## niobium tetratelluride (P4/mcc, tetragonal)
PET-OMAD-S (machine-learned potential) results
volume per atom: 28.7 Å^3/atom
observed: volume 27.67 Å³/atom (diffraction)

## FePd2Pt2 (Cm, monoclinic)
EAM (force field) results
volume per atom: 14.0 Å^3/atom

## Ag2Cu4As2Se3S5 (Cm)
MACE-MPA-0 (machine-learned potential) results
volume per atom: 21.2 Å^3/atom

## Co2Cu5 (Immm, orthorhombic)
EAM (force field) results
volume per atom: 11.6 Å^3/atom

## Cr4Fe (C2/m, monoclinic)
MEAM (force field) results
volume per atom: 11.9 Å^3/atom

## Mg2SeS (P4/mmm, tetragonal)
PBEsol results
volume per atom: 18.8 Å^3/atom

## MgSc2Ge2 (P4/mbm, tetragonal)
PET-OMat-S (machine-learned potential) results
volume per atom: 19.5 Å^3/atom

## Ag2Ga2TeSe3 (Fmm2, orthorhombic)
r2SCAN results
volume per atom: 26.2 Å^3/atom

## SnPb5SeTe3S2 (Pm, monoclinic)
HSE06 results
volume per atom: 32.3 Å^3/atom

## Zr6MnZn5 (Immm, orthorhombic)
r2SCAN results
volume per atom: 18.0 Å^3/atom

## BaCaCoNaN (Imma)
PBEsol results
volume per atom: 21.5 Å^3/atom

## YAg3Pd8Bi4 (I4/mmm, tetragonal)
PBEsol results
volume per atom: 18.4 Å^3/atom

## Cd6Se4TeS (C222, orthorhombic)
PBEsol results
remark: doubtful: it relaxed to a cell whose proportions differ from the given one's by over 8%
volume per atom: 28.5 Å^3/atom

## Mn2Fe4CoPd5 (Pmm2)
r2SCAN results
remark: not the ground state
volume per atom: 13.8 Å^3/atom

## Sc2CuGa3 (P3m1, trigonal)
r²SCAN+D3(BJ)-ATM results
volume per atom: 17.0 Å^3/atom

## GaAl4As3Sb2 (I-4m2, tetragonal)
HSE06 results
volume per atom: 25.4 Å^3/atom